Calculated properties

A sheet of Ge3Si3P4As2 (ε_biax = +2% in plane) was studied in PBE, where its CBM depth below vacuum equals 3.85 eV.

Within HSE06, carbon (C) [Fmmm] is found to have a calculated band gap of 0.00 eV. When C (diamond, Fd-3m) is measured, the band gap is 5.47 eV (undoped).

Within LDA, a sheet of Ga4N3Cl3 (uniaxial strain of +1% parallel to the shortest primitive vector) is found to have an electron band mass of 0.36 m_0.

Within PBEsol, SrCaZrRuO6 [Pmmm] is found to have a formation enthalpy of -2.58 eV/atom.

Within PBE0, tantalum niobium vanadium oxide (Ta2NbVO10) [Amm2] is found to have a calculated band gap of 4.06 eV.

HfZrO4 [P-4m2] (+2.4% uniaxial strain along [001], other dimensions held) was studied in PBEsol, where its lowest ω_opt(Γ) (< 0 if imaginary) equals 72.31 cm⁻¹ and its average high-frequency dielectric constant equals 5.311.

Within PBE, tellurium trioxide (TeO3) [R-3c] is found to have a V/N of 12.7 Å³ per atom. In experiments on it, the volume is 11.27 Å³/atom (diffraction).

Ba4ScSbTa2O12 [P4/mmm] (uniaxially strained by +2% along [110], zero transverse strain) was studied in PBEsol, where its density of states N(E) averaged over approximately EF ± 0.4 eV equals 0.122 states/eV per atom and its σ_uniaxial (tensile > 0) equals 5.519 GPa.

Within r2SCAN, titanium niobium vanadium nitride (TiNbV2N4) [P3m1] ((0001) biaxial strain, ε = -4.5%) is found to have a density of states N(E) averaged over approximately EF ± 0.2 eV of 0.554 states/eV per atom.

Within PBE, Ru2GeSi [P21] is found to have a V/N of 14.0 Å³ per atom.

Ti3MoS7Se [P3m1] was studied in PBE+D3(BJ), where its lattice parameter a equals 3.275 Å, its c equals 23.67 Å, its density equals 4.101 g/cm^3, its average nearest-neighbor distance equals 2.425 Å, its shortest S nearest-neighbour distance equals 2.383 Å and its first-shell S bond distance (max.) equals 2.428 Å.

Within PBE, niobium vanadium nitride (Nb3V2N5) [R-3m] (external pressure of 4 GPa) is found to have a V/N of 9.9 Å³ per atom.